DFT results

PBEsol+D3(BJ) predicts that N [P4₂/mnm, No. 136] (pressurized to 2 GPa) has a lowest zone-center optical phonon frequency (negative if imaginary) of 68.05 cm^-1.

r²SCAN gives LiNiTe₂ [R3̄m, No. 166] a basal-plane resistivity due to electron-phonon scattering at room temperature of 43.12 μΩ cm, a phonon-limited resistivity along the c axis at room temperature of 61.84 μΩ cm, an EPC constant λ of 0.742 and an electron mean free path at room temperature of 2.866 nm.

HSE06 predicts that CsCl-type RuSi [Pm-3m] (-3.6% uniaxial strain along [111]) has a computed bandgap of 0.0 eV. When unstrained RuSi (P213) is measured, the band gap is 0.31 eV (activated resistivity).

PBEsol predicts that Mg₃RhCu₂ [P4/mmm, No. 123] has a volume per atom of 15 Å³/atom.

HSE06 predicts that CdSc₃O [Pm3̄m, No. 221] has a heat of formation of -1.5 eV per atom.

HSE06 predicts that TiNb5 [Cmmm] (at 7.5 GPa) has a lowest zone-center optical phonon frequency (negative if imaginary) of 55.01 cm^-1.

r²SCAN gives TiNbFe [Imma, No. 74] a lowest zone-center optical phonon frequency (negative if imaginary) of 22.60 cm^-1.

v2-sregTM gives rhombohedral Sb [R3̄m, No. 166] ((101̄0)-plane biaxial strain: -3%) a density of electronic states g(E) within roughly 0.2 eV on either side of the Fermi level of 0.086 states/eV per atom.

HSE06 predicts that GeNb3C3Sn [Amm2] has a density of electronic states g(E) within roughly 0.2 eV on either side of the Fermi level of 0.247 states/eV per atom.

HSE06 gives BaSe₃ [P4̄2₁m, No. 113] (+1.2% [100] uniaxial strain) a computed minimum direct band gap of 1.953 eV. When unstrained BaSe3 (P-421m) is measured, the smallest direct gap is 1.7 eV (powder, optical absorption edge).

PBEsol predicts that Ti₃NbRu₄ [Pmmm, No. 47] has a room-temperature resistivity of 14 μΩ cm.

LDA gives Hf₂MoNi [P4/mmm, No. 123] (using the Hf₂MoPd cell parameters) (remark: doubtful: differences from other cells or methods may come from unequal k-meshes, smearings or other settings) a lowest zone-center optical phonon frequency (negative if imaginary) of 67.49 cm^-1.

r²SCAN0 predicts that Al₃InAs₄ [P4̄3m, No. 215] has a computed bandgap of 3.0 eV.

r²SCAN gives SnPb₂SiO₈ [C2/m, No. 12] a directionally averaged hole effective mass (harmonic mean) of 2.450 m_0.

r²SCAN gives MoB [I41/amd] (+2.25% shear strain between [110] and [001]) a density of electronic states g(E) within roughly 0.2 eV on either side of the Fermi level of 0.321 states/eV per atom, an energy relative to the unstrained structure of 3.681 meV atom⁻¹ and a σ_shear of 5.085 GPa.

PBEsol predicts that MnGaGe [Fmmm, No. 69] has a density of electronic states g(E) within roughly 0.4 eV on either side of the Fermi level of 0.574 states/eV per atom, a spin polarisation in the vicinity of the Fermi level of -42.32 % and a maximum local spin moment of 1.728 Bohr magnetons. Measurements on MnGaGe (Cu2Sb type, P4/nmm) find an ordered moment of 1.66 μB (for Mn, M(I) site).

SG4 gives HgCu₄ [I4/m, No. 87] (-2% [110] uniaxial strain) a density of electronic states g(E) within roughly 0.2 eV on either side of the Fermi level of 0.286 states/eV per atom, an energy relative to the unstrained structure of 1.078 meV atom⁻¹ and a uniaxial stress (tension positive) of -1.109 GPa.

rev-vdW-DF2 predicts that Li₂TiN₂ [P3̄m1, No. 164] (-1.2% [11̄00] uniaxial strain) has a computed bandgap of 0.8 eV.

TPSS predicts that PtRu3 [Pm-3m] has a computed bandgap of 0.0 eV.

PBEsol gives K₄Li₄Te₃Se [Pm, No. 6] an ε(0) of 10.

SG4 predicts that Sc2AgGa [P4/mmm] (remark: doubtful) has a mean Fermi velocity ⟨vF⟩ of 2.843 10⁵ m/s.

PBEsol predicts that MgZrO₃ [R3c, No. 161] has a Voigt–Reuss–Hill shear modulus of 83.87 GPa, an isotropic Young's modulus in the Voigt–Reuss–Hill (VRH) scheme of 213.8 GPa, a c11 of 289.5 GPa, a c12 of 126.7 GPa and a c13 of 93.62 GPa.

r²SCAN predicts that MoSi2-type Au₂Al has a volume per atom of 16 Å³/atom.

HSE06 predicts that Ag₂CdGeS₂Se₂ [Fmm2, No. 42] (remark: doubtful) has a directionally averaged hole effective mass (harmonic mean) of 0.360 m_0.